{"formula": "WMoO₆ (tungsten molybdenum oxide)", "sg": "P2₁, no. 4", "case": "(001) slab", "xc": "r²SCAN+U+rVV10", "remark": "may be polar", "surface formation energy [J m-2]": 1.83}
{"formula": "Pt-Cu-Ga compound PtCu₆Ga", "sg": "Fm3̄m, no. 225", "case": "(111) slab", "xc": "DFT-r2SCAN", "remark": "on the PtCu3 side of (111), next to Cu and Pt", "r2SCAN final-state (FS) energy of H₂ split into neighbouring adsorbates [eV]": -0.45}
{"formula": "SrBe₃O₄ (strontium beryllium oxide)", "sg": "P6̄2c, no. 190", "xc": "DFT-HSE06", "theoretical Eg^dir [eV]": 5.73, "theoretical Eg^SOC [eV]": 5.71}
{"formula": "Sc₂HfO₅ (scandium hafnium oxide)", "sg": "Cmcm, no. 63", "xc": "DFT-r2SCAN", "remark": "without LO-TO splitting", "top zone-centre optical mode [cm⁻¹]": 748}
{"formula": "Li₂Cu₂HgZnSnSiS₈", "sg": "P2, no. 3", "xc": "DFT-r2SCAN", "magnetization M [μB per atom]": 0.00}
{"formula": "La2NSe", "sg": "P4/nmm", "case": "(103) surface", "xc": "DFT-r2SCAN", "surface formation energy [J m-2]": 0.57}
{"formula": "CaSn₃O₇ (calcium tin oxide)", "sg": "Cc, no. 9", "xc": "HSEsol", "theoretical Eg^dir [eV]": 2.83, "theoretical Eg^SOC [eV]": 2.83, "volumetric mass density [g/cm3]": 6.44, "signed distance to the hull of all other phases (positive above) [meV per atom]": 98}
{"formula": "GaAlAs₂ (gallium aluminum arsenide)", "sg": "Pna2₁, no. 33", "case": "start: r²SCAN", "xc": "GW (G₀W₀@r²SCAN)", "theoretical energy gap [eV]": 2.20}
{"formula": "TiMo₂Pt₄N₂ (titanium molybdenum platinum nitride)", "sg": "R3̄m, no. 166", "xc": "a learned potential, on a structure that the potential relaxed and DFT didn't", "MLIP-relaxed volume (no DFT relaxation) [Å³/atom]": 12.71, "MLIP formation energy (MLIP-relaxed structure, no DFT relaxation) [eV/atom]": -0.526, "machine-learned force field energy above the hull of competing phases (MLFF-optimised geometry, not optimised by DFT) [meV per atom]": 143}
{"formula": "beta-thorium silicate (130) surface", "xc": "DFT-r2SCAN", "surface formation energy [J m-2]": 1.00}
{"formula": "Magnéli phase V₈O₁₅", "xc": "DFT-r2SCAN", "shear modulus [GPa]": 96, "Young's modulus [GPa]": 249}
{"formula": "AlTi₁₅O₃₂ (aluminum titanium oxide)", "sg": "Cm, no. 8", "xc": "r²SCAN+U", "bulk modulus K [GPa]": 192}
{"formula": "CuPt3O6", "sg": "Cmmm", "xc": "DFT-r2SCAN", "remark": "the magnetic order is undecided", "maximum local magnetic moment [μB]": 0.58, "magnetisation μ0M [T]": 0.09, "unsigned degree of spin polarisation at EF [%]": 45, "energy gain of the FM state over the most stable alternative spin configuration [meV per magnetic atom]": -1}
{"formula": "Li₂ZnSnS₃ (lithium zinc tin sulfide)", "sg": "R3m, no. 160", "xc": "DFT-r2SCAN", "volumetric mass density [g/cm3]": 3.50, "E_coh per atom [eV/atom]": 3.38}
{"formula": "yttrium oxide (Y₂O₃)", "sg": "P4₂/nmc, no. 137", "xc": "DFT-r2SCAN", "magnetization M [μB per atom]": 0.00}
{"formula": "Co₁₆Si₁₅As", "sg": "R3, no. 146", "xc": "DFT-r2SCAN", "volume per atom [Å³/atom]": 10.9}
{"formula": "LaIrSe₃ (lanthanum iridium selenide)", "sg": "Pnma, no. 62", "xc": "DFT-r2SCAN", "formation enthalpy [eV/atom]": -1.33}
{"formula": "calcium hexaboride (CaB₆)", "sg": "Pm3̄m, no. 221", "case": "NM calculation", "xc": "DFT-r2SCAN", "volume per atom [Å³/atom]": 10.1, "observed": "CaB6 (Pm-3m): volume = 10.17 Å³/atom (diffraction)"}
{"formula": "I-Cu2WS4", "sg": "I-42m", "xc": "DFT-r2SCAN", "volumetric mass density [g/cm3]": 4.68, "signed distance to the hull of all other phases (positive above) [meV per atom]": 7, "E_coh per atom [eV/atom]": 4.49}
{"formula": "Ni2GaSi2", "sg": "I4/mmm", "xc": "DFT-r2SCAN", "volume per atom [Å³/atom]": 12.3}
{"formula": "Nd2GeO4", "sg": "C2/m", "xc": "DFT-r2SCAN", "volumetric mass density [g/cm3]": 6.14, "signed distance to the hull of all other phases (positive above) [meV per atom]": 74}
{"formula": "Mn₉Pd₁₀Ge₈ (manganese palladium germanide)", "sg": "R3, no. 146", "case": "(101̄1) slab", "xc": "RPBE", "RPBE-calculated oxygen adsorption energy ΔE_O* [eV]": 0.40}
{"formula": "BaCaGaSbO₆", "sg": "R3, no. 146", "xc": "DFT-HSE06", "theoretical Eg^dir [eV]": 3.21, "theoretical Eg^SOC [eV]": 3.19}
{"formula": "MgGaAlO₄ (magnesium gallium aluminum oxide)", "sg": "Imma, no. 74", "xc": "DFT-HSE06", "theoretical energy gap [eV]": 5.47}